We ran LDA on rhombohedral MgSbSe3 (space group R-3, rhombohedral) and found that its computed minimum vertical band gap is 1.023 eV. We ran GW (G₀W₀@r²SCAN) on rhombohedral Hg3ZnSTe3 (space group R3m, rhombohedral) (+1.8% shear strain between [11-20] and [0001]) and found that its computed minimum vertical band gap is 0.332 eV. When C30H36Br2N2O4 (space group P-1) (at 0.5 GPa) is calculated with HISS, the computed minimum vertical band gap is 2.846 eV. We ran DD-PBE0 on Bi2OS2 (space group P4/nmm) (-1.5% biaxial strain in the (001) plane) and found that its computed minimum vertical band gap is 1.201 eV. As measured, Bi2OS2 (P4/nmm) has an optical gap of 0.99 eV (from a Tauc plot that assumes a direct transition, at an unstated temperature, by diffuse reflectance, on a powder). We ran HSE06 on tetragonal K2GeClBr5 (space group I4mm, tetragonal) and found that its computed minimum vertical band gap is 2.025 eV. When tetragonal BaScSiF (space group P4/nmm, tetragonal) is calculated with LDA, the computed minimum vertical band gap is 0.386 eV. When Pb4Zn4S7Se (space group P3m1) is calculated with HSE06 (remark: doubtful: the gap is so narrow that the bands may be crossed or inverted), the computed minimum vertical band gap is 1.031 eV. We ran r²SCAN50 on LiAuH2 (space group R-3m) and found that its computed minimum vertical band gap is 3.528 eV.